With r²SCAN, we obtain for cubic YbRu (Pm3̄m) a volume per atom of 18 A^3/atom.

Calculations on monoclinic RbZn(SO₄)Cl (P2₁/c) with r²SCAN yield a volume per atom of 18 A^3/atom. In the lab, it shows a volume of 18.04 Å³/atom (diffraction).

Calculations on rhombohedral Rb₂LuInF₆ (R3) with r2SCAN+rVV10 yield a volume per atom of 19 A^3/atom.

Calculations on tetragonal Cs₄Pb₄Cl₃F₉ (P4mm) with r²SCAN yield a volume per atom of 27 A^3/atom.